First-principles data

At the optB86b-vdW level, monoclinic GeAs (C2/m) shows a computed Eg of 0.19 eV. Experiment gives GeAs (C2/m) a band gap of 0.8 eV (monoclinic layered, single crystal, 77 K, scanning tunnelling spectroscopy).

At the HSE level, Cl2 I1 Rb1 (R-3m) shows a computed Eg of 3.11 eV.

According to r2SCAN+rVV10, As1 Ba1 Bi1 Mg1 (I4/mmm) has a computed Eg of 0.00 eV.

According to DD-r2SCANH with spin-orbit coupling, Al1 Mo2 O8 Tl1 (P-3m1) has a computed Eg of 6.59 eV.

According to HSE, La4 O4 Po1 Se1 (P4/mmm) has a computed Eg of 2.28 eV.

According to r2SCAN+U, A-site-ordered perovskite CaCu3Mn4O12 has a computed Eg of 0.08 eV.

According to G0W0 with spin-orbit coupling, Ba4 Bi3 K1 O1 (I4/mcm) has a computed Eg of 1.44 eV.

According to r²SCAN, PbMoO4 (I41/amd) has a computed Eg of 3.23 eV.

According to HSE, GeNCl (Pca21) has a computed Eg of 4.85 eV.

According to r2SCAN+rVV10, I1 La2 Ru2 (P63/mmc) has a computed Eg of 0.00 eV.

According to HSE, Mo1 O5 Te1 (P21) has a computed Eg of 3.36 eV.

According to DD-RSH-CAM with spin-orbit coupling, Al1 Li1 O6 Te2 (P3m1) has a computed Eg of 6.95 eV.